GGA-PBEsol run on lithium iron(II) phosphate [I-4, tetragonal], opposite spins on successive (101) layers finished: magnetization M = 0.0 μB/atom [experimental value: LiFePO4 (orthorhombic olivine, Pnma): saturation moment per atom 0.6286 μB (single crystal, in a saturating field, 5 K, pulsed-field magnetization)]
GGA-PBE run on rutile SnO2 [P42/mnm], +1.5% biaxial strain in the (001) plane finished: atomic volume = 13 Å³ per atom [experimental value: unstrained SnO2 (P42/mnm): volume 11.92 Å³/atom (diffraction)]
GGA-PBEsol run on SiSn [F-43m], at 2 GPa finished: atomic volume = 26 Å³ per atom
rev-vdW-DF2 run on FPW [P-6m2, hexagonal] finished: atomic volume = 15 Å³ per atom
MACE-MPA-0 (machine-learned potential) run on yttrium monoaluminate [Imma, orthorhombic], (001) plane strained biaxially by -1% finished: strain energy = 2.306 meV atom⁻¹, average of the two in-plane principal stresses (tension taken as positive) = -3.604 GPa
PET-OMat-S (machine-learned potential) run on PtNi3 intermetallic [C2/m, monoclinic], under uniaxial strain of -0.5% in the [001] direction finished: atomic volume = 12 Å³ per atom
HSE run on bismuth scandium oxide [Pnma, orthorhombic] finished: computed Eg^dir = 3.962 eV
HSE run on ordered SnS1.75Te0.25 [R3m, rhombohedral], (0001) plane strained biaxially by -1% finished: computed electronic band gap = 0.9 eV
SCAN run on ordered CuSe0.5Te0.5 [P-6m2, hexagonal] finished: computed electronic band gap = 0.0 eV
LDA run on PtAu intermetallic [R-3m, rhombohedral] finished: formation enthalpy = 0.0 eV per atom
PET-OMat-S (machine-learned potential) run on CoGePtSi [Pm, monoclinic] finished: B0 = 161 GPa
GGA-PBEsol run on Cd2TiSnO6 [R3] finished: unit-cell parameter a = 5.380 Å, c = 14.88 Å, crystallographic density Dx = 6.508 g/cm3, mean nearest-neighbor separation = 2.025 Å, shortest Ti–X distance (X in the first shell) = 1.910 Å, first-shell Ti bond distance (max.) = 2.069 Å
LDA run on AlAs4In6Sb3 [Imm2, orthorhombic], (001) plane strained biaxially by +1% finished: strain energy = 1.270 meV atom⁻¹, average of the two in-plane principal stresses (tension taken as positive) = 0.701 GPa
r²SCAN run on copper diphosphide [P21/c, monoclinic] finished: atomic volume = 16 Å³ per atom [experimental value: volume 16.14 Å³/atom (diffraction)]
PET-MAD-S 1.6 (machine-learned potential) run on B2 MgSc, uniaxial [110] strain of +2%, laterally clamped finished: lowest optical phonon frequency at Γ (imaginary shown as negative) = 259.3 cm⁻¹
r²SCAN run on IrCuAl intermetallic [P3m1, trigonal] finished: DOS at EF = 0.378 states/eV per atom, average vF = 6.083 10⁵ m/s